First-principles data

ordered Mg$_{0.75}$Zn$_{0.25}$Te (space group P-43m, cubic) by HSE06 hybrid DFT => calculated energy gap 2.78 eV
InPTeZn (space group R3m, rhombohedral) by HSE06 hybrid DFT => calculated energy gap 1.33 eV
TlRe3Se4Cl2 (space group P-1) by HSE06 hybrid DFT => calculated energy gap 2.19 eV
Cd$_7$Na$_6$S$_{10}$ (space group Cm, monoclinic) by r²SCAN+rVV10 => calculated energy gap 1.60 eV; vs experiment: Cd7Na6S10 (monoclinic): band gap 2.62 eV (298 K)
IrTe$_2$Th$_3$ (space group C2/m, monoclinic) by r²SCAN+rVV10 => calculated energy gap 0.00 eV
BIn$_7$P$_8$S$_8$Zn$_8$ (space group P1, triclinic) by HSE06 hybrid DFT => calculated energy gap 1.92 eV
CuScTe$_2$ (space group C2/m, monoclinic) by r²SCAN+rVV10 => calculated energy gap 0.30 eV
Tm2SnTe (space group I41/amd) by HSE06 hybrid DFT (remark: 4f levels left out) => calculated energy gap 0.00 eV
iron trigallide (space group P4$_2$/mnm, tetragonal) by r²SCAN+rVV10 => calculated energy gap 0.58 eV
C$_4$NiO$_4$ (space group Pa-3, cubic) by GW (G0W0 from r²SCAN) => calculated energy gap 6.38 eV
ordered Mg$_{0.5}$Zn$_{0.5}$S (space group Pna2$_1$, orthorhombic) by HSE06 hybrid DFT => calculated energy gap 3.97 eV
SrCuSeF (space group P4/nmm) by HSE06 hybrid DFT => calculated energy gap 2.50 eV; vs experiment: SrCuSeF (P4/nmm): optical gap 2.8 eV (at an unstated temperature, by optical transmission, on a film)
N$_3$Na$_3$Tc (space group P2$_1$/c, monoclinic) by r2SCAN meta-GGA => calculated energy gap 1.50 eV
Ba2CdP2 (space group Cmc21) by DD-r²SCANH with spin-orbit coupling => calculated energy gap 1.54 eV
pyrochlore yttrium dititanate (space group Fd-3m, cubic) by HSE06 hybrid DFT => calculated energy gap 4.52 eV
InNbO3 (space group P1) by HSE06 hybrid DFT => calculated energy gap 1.13 eV
O$_{19}$Sr$_7$W$_4$ (space group C2/m, monoclinic) by HSE06 hybrid DFT => calculated energy gap 4.28 eV
Ca$_2$P$_2$S$_6$ (space group C2/m, monoclinic) by r2SCAN meta-GGA => calculated energy gap 2.99 eV
boron monoselenide (space group R-3m, rhombohedral) by DD-RSH-CAM with spin-orbit coupling => calculated energy gap 2.95 eV
ordered Hg$_{0.25}$Zn$_{0.75}$Se (space group P-43m, cubic) by r²SCAN+rVV10 => calculated energy gap 1.07 eV
Ga7AsSe20 (space group Cm) by G0W0 with spin-orbit coupling => calculated energy gap 1.76 eV
Mg$_{40}$N$_{32}$SnZn$_7$ (space group Imm2, orthorhombic), start: r²SCAN by GW (G0W0 from r²SCAN) => calculated energy gap 0.80 eV
tetrathallium mercury hexaiodide (space group P4/mnc, tetragonal) by HSE06 hybrid DFT => calculated energy gap 1.79 eV
ZnAl2Se2S2 (space group C2) by QSGW => calculated energy gap 4.77 eV